Calculated properties

r2SCAN+rVV10 predicts that Pb2AlNbO6 in Fm-3m (+3.6% [001]/[110] shear strain) has a calculated band gap of 2.7 eV.

HSE06 predicts that MgZnPt2O6 in R3 has a calculated band gap of 2.6 eV.

Experimentally, unstrained NiO (R-3m) has a band gap of 3.86 eV (powder, diffuse reflectance). PBEsol predicts that nickel oxide (NiO) in R-3m (uniaxial [1-100] strain of -1%) has a calculated band gap of 0.7 eV.

HSE06 predicts that MgPbTi2O6 in Pmm2 has a calculated band gap of 4.2 eV.

SCAN gives Ba3GeSn2O9 in P-3m1 (with the lattice vectors of Ba3PbSn2O9) a calculated band gap of 0.0 eV.

optB86b-vdW gives In2AlN2As in P3m1 a calculated band gap of 0.0 eV.

As measured, unstrained GeO2 (rutile, P42/mnm) has a band gap of 4.68 eV. PBE0 predicts that rutile germanium dioxide (under biaxial strain of +2% in the (110) plane) has a calculated band gap of 3.9 eV.

r2SCAN+SOC gives VPd2Al in Fm-3m (remark: not the ground state) a calculated band gap of 0.0 eV.

mBJ predicts that KNaTa2O6 in Fm-3m (under biaxial strain of -3% in the (001) plane) has a calculated band gap of 3.8 eV.

HSEsol+SOC gives TiNb2Al2 in P4/mbm a calculated band gap of 0.0 eV.

HSE06 gives Cd4HgSTe4 in R3m a calculated band gap of 0.7 eV.

GW (G₀W₀@r2SCAN) gives chalcopyrite BeSiAs2 in I-42d a calculated band gap of 1.6 eV.

HSE06 predicts that Ba2AuP in Fm-3m has a calculated band gap of 1.0 eV.

HSE06 gives Na2TlNbO4 in I-42m (under biaxial strain of -1% in the (001) plane) a calculated band gap of 4.5 eV.

HISS predicts that NbWAlCu in Pmm2 (with the lattice vectors of NbWIrCu) has a calculated band gap of 0.0 eV.

HSE06 predicts that cadmium cyanamide (CdCN2) in R-3m (uniaxial [11-20] strain of -0.75%) has a calculated band gap of 3.6 eV.

HSE06 predicts that layered hexagonal MgMoN2 (under biaxial strain of +1.5% in the (10-10) plane) has a calculated band gap of 1.3 eV.

In experiments on AgAlS2 (I-42d), the band gap is 3.13 eV (chalcopyrite). HSE06 gives chalcopyrite AgAlS2 in I-42d a calculated band gap of 3.2 eV.

EV93 predicts that In2Al2NP3 in Amm2 has a calculated band gap of 0.0 eV.

HSE06 predicts that AlInAsSb in R3m has a calculated band gap of 0.7 eV.

HSE12s predicts that Ta2CuCS2 in P3m1 has a calculated band gap of 0.0 eV.

PBEsol predicts that BaZn3Si in R3m has a calculated band gap of 0.0 eV.

evGW0@r2SCAN gives YCuOS in R-3m a calculated band gap of 2.6 eV.

r2SCAN gives Cd4SbAsI2 in I-4 a calculated band gap of 1.1 eV.

HSE06 gives Ta3NbHf2C6 in P3m1 a calculated band gap of 0.0 eV.

DD-r2SCANH predicts that Be2ZnSe3 in Cc ((001) plane strained biaxially by +3.6%, remaining dimensions unchanged) has a calculated band gap of 4.0 eV.

HSE06 gives Mg2HgSeTe2 in P1 a calculated band gap of 1.9 eV.

r2SCAN+D3(BJ) predicts that Zr2PSeS in P2/m has a calculated band gap of 0.0 eV.

DD-RSH-CAM predicts that NaLi2Bi in Immm has a calculated band gap of 0.8 eV.

HISS+SOC predicts that YZrGe in P4/nmm has a calculated band gap of 0.0 eV.

SCAN predicts that Pb2MnTeO6 in Fm-3m (remark: not the ground state) has a calculated band gap of 1.0 eV.

Measurements on Pb0.8Sn0.2Te (alloy, Fm-3m) find a band gap of 0.21 eV (300 K, p-type, electrolyte contact, near-surface region, capacitance-voltage extrapolation). TASK predicts that Pb4SnTe5 in R-3m has a calculated band gap of 1.4 eV.